Calculated properties

PET-OMat-S (machine-learned potential) gives Li₂CrO₃ in #12 (remark: not the ground state) a cell volume per atom of 8.7 Å3/atom.
GGA-PBEsol gives TiSiO₄ in #216 (at 6 GPa) a cell volume per atom of 19.7 Å3/atom.
GGA-PBE gives InGa₂P₃ in #119 a cell volume per atom of 22.8 Å3/atom.
rigid-ion Morse (force field) gives ZrGe₃O₈ in #21 (-3% biaxial strain in the (100) plane) a cell volume per atom of 10.9 Å3/atom.
GGA-PBEsol predicts that Cd₅S₂Se₂Te in #119 has a cell volume per atom of 27.9 Å3/atom.
GFN1-xTB (tight binding) predicts that Ge in #63 has a cell volume per atom of 26.0 Å3/atom. Measurements on Ge (Fd-3m) find a volume of 22.64 Å³/atom (298 K, diffraction).
PET-OMat-S (machine-learned potential) gives Li₂BiVS₆ in #148 a cell volume per atom of 20.1 Å3/atom.
PET-OMat-S (machine-learned potential) gives Cd₂PI in #160 a cell volume per atom of 33.9 Å3/atom.
PET-OMAD-S (machine-learned potential) gives ordered Si₀.₅Ge₀.₅C₇ in #44 (+1.5% biaxial strain in the (001) plane) a cell volume per atom of 7.2 Å3/atom.
DFT-LDA gives ordered In₀.₅Al₀.₅Sb in #160 (at 8 GPa) a cell volume per atom of 27.3 Å3/atom.
r2SCAN+rVV10 gives wurtzite GaP (at 1.5 GPa) a cell volume per atom of 19.7 Å3/atom. When GaP (F-43m) at ambient pressure is measured, the volume is 20.24 Å³/atom (diffraction).
MACE-MPA-0 (machine-learned potential) gives Mg₂HfSiO₆ in #146 a cell volume per atom of 10.3 Å3/atom.
GGA-PBE gives Pr5Mn11Ni6 in Cmmm a cell volume per atom of 17.8 Å3/atom.
rVV10 predicts that α-MoO₃ has a cell volume per atom of 12.9 Å3/atom. When it is measured, the volume is 12.69 Å³/atom (diffraction).
GFN1-xTB (tight binding) predicts that Co₃NiSi₈ in #47 (+1.5% uniaxial strain along [100]) has a cell volume per atom of 14.0 Å3/atom.
GGA-PBE gives GaScO₃ in #161 a cell volume per atom of 11.0 Å3/atom.
PET-OMAD-S (machine-learned potential) predicts that TaNbAsP in #44 (+2.4% biaxial strain in the (001) plane) has a cell volume per atom of 16.7 Å3/atom.
GGA-PBE gives SrZrO₃ in #127 a cell volume per atom of 14.2 Å3/atom. As measured, SrZrO3 (Pnma) has a volume of 13.79 Å³/atom (diffraction).
MACE-MPA-0 (machine-learned potential) predicts that Mn₃Ag₂Cu₅ in #123 has a cell volume per atom of 14.0 Å3/atom.
r²SCAN gives TaNb₂N₃ in #31 (+1.6% biaxial strain in the (001) plane) a cell volume per atom of 11.1 Å3/atom.
GGA-PBE predicts that Sn₃SiGe₂ in #44 has a cell volume per atom of 29.4 Å3/atom.
PBE+D3(BJ) predicts that CuBr2 in C2/m (+0.8% biaxial strain in the (001) plane) has a cell volume per atom of 24.7 Å3/atom. Experimentally, unstrained CuBr2 (C2/m) has a volume of 25.58 Å³/atom (293 K, diffraction).
GGA-PBEsol gives rutile RuO₂ (+1.2% biaxial strain in the (001) plane) a cell volume per atom of 10.4 Å3/atom. As measured, unstrained RuO2 (P42/mnm) has a volume of 10.45 Å³/atom (diffraction).
DFT-LDA predicts that GeSe in #186 has a cell volume per atom of 26.3 Å3/atom. In the lab, GeSe (Pnma) shows a volume of 22.91 Å³/atom (diffraction).